Calculated properties

Task: estimate the PBEsol result for Ba2Cu3Al in Cm, #8 (remark: without LO-TO splitting).
Answer: highest Γ-point phonon frequency 281 1/cm

Q: What does r²SCAN+D3(BJ)-ATM give for Lu2ZnTiO6 in R-3, #148?
A: The lowest zone-centre optic mode frequency (negative when imaginary) is 106.3 1/cm, the relative permittivity ε_r (electronic contribution, averaged over directions) is 4.795, the n_avg (long-wavelength limit, mean over directions) is 2.190 and the birefringence (n_e − n_o) is 0.017.

Q: What does HSE06 give for ZrGeO4 in Cmmm, #65 (+1.5% (001) biaxial strain, out-of-plane dimension fixed)?
A: The calculated smallest direct gap is 3.016 eV, the energy difference ΔE with respect to the unstrained lattice is 7.008 meV/atom and the average in-plane stress (σ_xx + σ_yy)/2 (tensile > 0) is 6.809 GPa.

Q: What does r2SCAN give for YRhIn2 in Cmcm, #63 ((100) biaxial strain, ε = -0.8%)?
A: The volume is 21.5 Å³/atom.

Task: estimate the PBEsol+DMFT result for MgNi2Ga in P4/mmm (on the lattice of MgPd2Ga).
Answer: maximum PM-phase persistent d-shell moment 0.114 μB, maximum short-time (τ = 0) d-shell moment 0.956 μB and m*/m_band 1.474

Task: estimate the HSE06 result for Cs2CaZnAs2 in P-4m2, #115.
Answer: volume 32.9 Å³/atom

Q: What does PBEsol give for GaAlPAs in R3m, #160 (-3% uniaxial strain parallel to [0001])?
A: The volume is 21.1 Å³/atom.

Q: What does LDA give for LaAlSn2 in P-3m1, #164 (cell parameters taken from LaAlGe2)?
A: The density of states within about 0.2 eV of the Fermi energy is 0.422 states/eV per atom.

Task: estimate the LDA result for Pt2SSe3 in Cm, #8 (6 GPa).
Answer: density of states within about 0.2 eV of the Fermi energy 0.226 states/eV per atom

Task: estimate the r2SCAN result for YScV2O8 in I-4m2.
Answer: reciprocal of the direction-averaged inverse hole effective mass 4.080 m_e, Voigt–Reuss–Hill shear modulus 56.51 GPa, VRH-averaged elastic modulus E 150.7 GPa, highest phonon frequency at q = 0 for the cell used in the calculation 941.1 1/cm, mixing energy relative to YVO4 and ScVO4 in the I41/amd structure 15.57 meV/atom and ν_H 0.333

Q: What does r²SCAN+D3(BJ)+SOC give for SbN2Se2 in C2/m, #12?
A: The calculated VBM–CBM gap is 0.00 eV.

Task: estimate the r2SCAN result for Cu3Hg2In3Te8 in P-4, #81.
Answer: ρ 6.439 g/cm³, average nearest-neighbor distance 2.663 Å, unit cell dimension a 6.302 Å, lattice constant c 12.71 Å and mean distance d_avg of the 4 nearest atoms from the Cu site 2.589 Å

Q: What does PBEsol give for HgZn4SSe4 in R3m, #160 (remark: doubtful: the gap is so narrow that the bands may be inverted)?
A: The reciprocal of the direction-averaged inverse hole effective mass is 0.138 m_e.

Q: What does HSE06 give for CuBi2CrO6 in C2/m?
A: The volume is 12.1 Å³/atom.

Task: estimate the LDA result for T′-La2CuO4 in I4/mmm.
Answer: volume 13.9 Å³/atom
Experiment gives La2CuO4 (Cmce) a volume of 13.58 Å³/atom (diffraction).

Task: estimate the SevenNet-0 (machine-learned potential) result for PdNiAuIn in Pmmm, #47 ((001) biaxial strain, ε = -3%) (remark: doubtful: it relaxed to a cell whose proportions differ from the given one's by over 8%).
Answer: lowest zone-centre optic mode frequency (negative when imaginary) 42.13 1/cm

Q: What does PET-MAD-S 1.6 (machine-learned potential) give for In3AlP2Sb2 in Pmm2?
A: The ΔE_f is -0.29 eV per atom.

Task: estimate the EAM (force field) result for TiAg in P-6m2, #187 (1/1 SL).
Answer: volume 17.7 Å³/atom
Measurements on TiAg (P4/mmm) find a volume of 17.17 Å³/atom (diffraction).

Q: What does HSE06 give for VCr2 in Fd-3m, #227?
A: The lowest zone-centre optic mode frequency (negative when imaginary) is 211.7 1/cm.

Task: estimate the vdW-DF-cx result for SrBi2O4 in C2/m, #12 (+1% uniaxial strain parallel to [001]).
Answer: calculated VBM–CBM gap 2.63 eV

Task: estimate the HSE06@PBE result for vacancy-ordered double perovskite Cs2PtCl6 (4 GPa).
Answer: calculated smallest direct gap 2.967 eV
Experiment gives Cs2PtCl6 (Fm-3m) at ambient pressure an optical gap of 2.16 eV (powder).

Task: estimate the HSE06 result for RuNi2AgAl4 in P4/mmm, #123.
Answer: bulk modulus B 162 GPa

Task: estimate the MS1 result for Rb2ZrCl2I4 in C2/m, #12.
Answer: ΔE_f -1.61 eV per atom

Task: estimate the r2SCAN result for LaYH4 in P4/nmm, #129 (2/2 SL).
Answer: volume 13.4 Å³/atom